DFT results

At the r²SCAN level, HfZr2Bi3 in Cmcm, No. 63 shows a cell volume per atom of 25.1 Å³/atom.
At the r²SCAN level, YWN2 in P-1, No. 2 shows a cell volume per atom of 11.8 Å³/atom.
At the r²SCAN level, ZnTi3N2 in P63/mmc shows a cell volume per atom of 11.9 Å³/atom.
At the r²SCAN level, La3GaO in Pm-3m, No. 221 shows a cell volume per atom of 25.1 Å³/atom.
According to r2SCAN+rVV10, rock-salt SrS in Fm-3m has a cell volume per atom of 27.2 Å³/atom. In experiments on SrS (Fm-3m), the volume is 27.14 Å³/atom (diffraction).
At the r2SCAN+U level, h-iron(II,III) oxide in Cmcm, No. 63 shows a cell volume per atom of 9.9 Å³/atom. In experiments on Fe3O4 (Fd-3m), the volume is 10.60 Å³/atom (298 K, diffraction).
According to r²SCAN, thorium sesquiselenide (Th2Se3) in Pnma, No. 62 has a cell volume per atom of 26.5 Å³/atom.
At the r²SCAN level, Li2MnV(PO4)2 in P2_1/m, No. 11 shows a cell volume per atom of 10.5 Å³/atom.
At the r2SCAN+rVV10 level, ZnAlSbTe in Pmn21 shows a cell volume per atom of 28.6 Å³/atom.
According to GGA-PBEsol, HfNi12Zn3 in Im-3m, No. 229 has a cell volume per atom of 11.3 Å³/atom.
At the rev-vdW-DF2 level, PdTeCl2 in P-1, No. 2 shows a cell volume per atom of 24.0 Å³/atom.
At the r2SCAN+rVV10 level, Bi4Sb3Te in P-3m1 shows a cell volume per atom of 33.6 Å³/atom.
According to HSE, KTl3Se2 in C2/m, No. 12 has a cell volume per atom of 34.5 Å³/atom.
According to r²SCAN, Sc5GeS5 in C2/m, No. 12 has a cell volume per atom of 19.8 Å³/atom.
At the vdW-DF-cx level, ordered MoTe0.5S1.5 in P3m1, No. 156 shows a cell volume per atom of 19.1 Å³/atom.
At the r²SCAN level, lead orthogermanate (Pb2GeO4) in P4_2/mbc, No. 135 shows a cell volume per atom of 15.6 Å³/atom.
At the r²SCAN level, Y4MnGa12 in Im-3m, No. 229 shows a cell volume per atom of 18.6 Å³/atom.
At the r²SCAN level, Hf2CuSi2 in P4/mbm, No. 127 shows a cell volume per atom of 16.0 Å³/atom.
At the r²SCAN level, Sr7In3O2 in I4/mmm, No. 139 shows a cell volume per atom of 31.8 Å³/atom.
According to r2SCAN+rVV10, Y3InTe2 in Immm, No. 71 has a cell volume per atom of 29.3 Å³/atom.
At the r2SCAN+D4 level, anti-CdI2-type silver subfluoride shows a cell volume per atom of 14.6 Å³/atom. In experiments on it, the volume is 14.56 Å³/atom (diffraction).
At the r²SCAN level, Sc3TaOs4 in Im-3m shows a cell volume per atom of 16.2 Å³/atom.
At the r2SCAN+rVV10 level, ordered HfSe0.5S2.5 in Pm, No. 6 shows a cell volume per atom of 21.1 Å³/atom.
According to r2SCAN+U, Cu6ScO8 in Fm-3m, No. 225 has a cell volume per atom of 12.6 Å³/atom.